Simulation summary

According to SevenNet-0 (machine-learned potential), orthorhombic Fe₂NF₂Cl in No. 47 (remark: not the ground state) has a bulk modulus of 68 GPa.

According to SevenNet-l3i5+D3(BJ) (machine-learned potential), Cu2SnGeO6 in R3 has a bulk modulus of 191 GPa.

According to GGA-PBEsol, rock-salt hafnium nitride has a bulk modulus of 292 GPa. Experimentally, HfN (Fm-3m) has a bulk modulus of 306 GPa (rock salt, from single-crystal elastic constants).

According to SevenNet-0 (machine-learned potential), tetragonal InLiO in No. 123 has a bulk modulus of 61 GPa.

At the r²SCAN level, half-Heusler TiNiSi shows a bulk modulus of 171 GPa.

According to DFT-LDA, tetragonal MgCdTe₂ in No. 122 has a bulk modulus of 45 GPa.

According to PET-OMat-S (machine-learned potential), tetragonal La₃In₄Cl in No. 140 has a bulk modulus of 50 GPa.

According to PET-MAD-S 1.6+D3(BJ) (machine-learned potential), monoclinic Bi₄S₃Te₃ in No. 12 has a bulk modulus of 29 GPa.

At the MACE-MPA-0 (machine-learned potential) level, orthorhombic GaAlSb₂ in No. 46 shows a bulk modulus of 52 GPa.

According to GGA-PBE, cubic TiH₂ (titanium hydride) in No. 225 (constrained to the ZrH₂ lattice) has a bulk modulus of 41 GPa. Experimentally, TiH2 (I4/mmm) has a bulk modulus of 142 GPa (powder, synchrotron X-ray diffraction to 90 GPa).

At the SevenNet-l3i5 (machine-learned potential) level, orthorhombic ZrHf₃Si₈ in No. 38 shows a bulk modulus of 129 GPa.

According to PET-OMat-S (machine-learned potential), rhombohedral TiTa₂Nb₂N₅ in No. 160 has a bulk modulus of 275 GPa.

According to GGA-PBEsol, tetragonal TiNbCN in No. 123 has a bulk modulus of 308 GPa.

According to PBEsol+D3, rhombohedral BiInSe₂Te in No. 160 has a bulk modulus of 54 GPa.

According to PET-OMAD-S (machine-learned potential), Al8PAs6Sb in Pmm2 has a bulk modulus of 67 GPa.

At the DFT-LDA level, orthorhombic Zn₄HgTe₅ in No. 44 shows a bulk modulus of 53 GPa.